Simulation summary

## RuVO4 (space group Cmmm), (010) surface, 6.6 Å film
LDA results
E$_{surf}$: 0.92 J m⁻²

## In2AlGaAsSb3 (space group Amm2)
PBE+D3(BJ) results
frequency of the highest optical mode at Γ in the computed cell: 324.2 cm-1
E$_{mix}$ (ref. In$_{2}$Ga$_{2}$AsSb$_{3}$ and In$_{2}$Al$_{2}$AsSb$_{3}$, both Amm2): 6.334 meV/atom

## alpha-quartz SiO2 (space group P3221)
LDA results
theoretical bandgap: 5.73 eV
observed: band gap = 8.9 eV (α-quartz)

## frohbergite (FeTe$_{2}$), (010) face, 6.2 Å thin film
PW91 results
remark: doubtful
density of states within about 0.2 eV of the Fermi energy: 0.751 states/eV per atom

## CaMnSi (calcium manganese silicide) (space group P4/nmm, No. 129), (100) face, 7.8 Å thin film
LDA results
total magnetic moment per atom: 0.61 Bohr magnetons per atom

## ordered Sb$_{2}$S$_{1.5}$Te$_{1.5}$(010) surface (space group C2/m, No. 12), 6.1 Å thin film
r2SCAN results
work function φ: 4.66 eV

## ZrHf$_{2}$S$_{3}$Se$_{3}$, neutral zirconium-on-hafnium antisite (next to 2 S and 4 Se) in a sheet, 27-atom supercell
WC results
remark: doubtful
conduction band minimum below the vacuum level: 5.13 eV

## Zr2O2STe (space group P21), (100) surface, 5.8 Å film
LDA results
theoretical bandgap: 0.91 eV

## Pb3SSeTe(110) (space group I4mm), 9.3-Å-thick slab
PBE results
remark: doubtful: it includes the strain energy of another functional's geometry
E$_{surf}$: 0.18 J m⁻²

## CoNi$_{2}$Si$_{6}$ (cobalt nickel silicide) (space group Immm, No. 71)
PBE results
density of states within about 0.2 eV of the Fermi energy: 0.149 states/eV per atom

## ScGaS$_{3}$ (scandium gallium sulfide), neutral scandium-on-gallium antisite in a sheet, 35-atom supercell
PBE results
z$_{max}$ − z$_{min}$ of the atomic positions: 6.112 angstrom
average outward displacement of the defect's nearest neighbors: 0.117 angstrom
maximum host-atom displacement: 0.168 angstrom

## MnFeO$_{3}$ (manganese iron oxide) (space group R3c, No. 161)
PBEsol results
remark: not the ground state
average volume per atom: 9.6 A^3/atom

## beta-GaSe (space group P6$_{3}$/mmc, No. 194)
PBEsol+D3(BJ) results
average volume per atom: 23.2 A^3/atom
observed: volume = 24.13 Å³/atom (diffraction)

## Rb2SnBrCl5 (space group I4mm)
HSE06@PBE results
theoretical bandgap: 3.32 eV

## ordered Si$_{0.5}$Sn$_{0.125}$Ge$_{0.375}$ (space group Pm, No. 6)
PBEsol results
E$_{form}$: 0.08 eV/atom

## Cd$_{2}$SbPS$_{6}$ (space group Cm, No. 8)
PBE+D3 results
directionally averaged hole effective mass (harmonic mean): 0.765 m_e